| compound | space group | system | experiment | method | remark | result |
|---|---|---|---|---|---|---|
| ordered Ge0.5Si0.5O2 | Cmmm | (100) plane strained biaxially by -2% | - | rigid-ion Morse (force field) | - | strain energy 13.29 meV per atom; average in-plane normal stress (+ tensile, − compressive) -12.40 GPa |
| ZrSiC2 | P6_3mc | - | - | PET-OMat-S (machine-learned potential) | - | compression modulus 162 GPa |
| hexagonal close-packed Li | - | - | - | AM05 | - | density of states within about 0.2 eV of the Fermi energy 0.492 states/eV per atom; avg. Fermi velocity v_F 7.638 10⁵ m/s |
| Mg2HfGeO6 | R3 | - | - | DFT (r2SCAN) | - | cell volume per atom 10.4 Å³ per atom |
| Ni3Ag3Sn2 | Pm | - | - | DFT (PBE) | - | cell volume per atom 16.6 Å³ per atom |
| RbSn2AsBr2 | P-6m2 | - | - | DFT (PBEsol) | - | single-crystal elastic constant C44 19.26 GPa; VRH Poisson's ratio 0.319; longitudinal sound speed in the polycrystalline material 3.131 km/s; isotropic aggregate V_S 1.614 km/s; elastic-constant Debye temperature T_D 171.0 K |
| Na2BaMgP2O8 | P-3 | - | - | rSCAN | - | calculated bandgap energy 5.77 eV |
| Cu2CoSnSe4 | I-42m | - | volume 22.72 Å³/atom (diffraction) | DFT (PBEsol) | - | cell volume per atom 21.9 Å³ per atom |
| Fe7W | Im-3m | +1.5% shear strain between [110] and [001] | - | PW91 | - | magnetic moment per atom 1.74 Bohr magnetons per atom |
| AlB3P4 | P-43m | - | - | GW (G₀W₀@PBEsol) | - | calculated lowest direct band-gap energy E_dir 1.523 eV |
| GeSc2Te4 | I-4m2 | - | - | rev-vdW-DF2 | - | calculated bandgap energy 0.16 eV |
| NaFeO2 | C2/m | - | - | DFT (PBE) | doubtful: the gap is so narrow that the bands may be crossed or inverted | calculated bandgap energy 0.02 eV |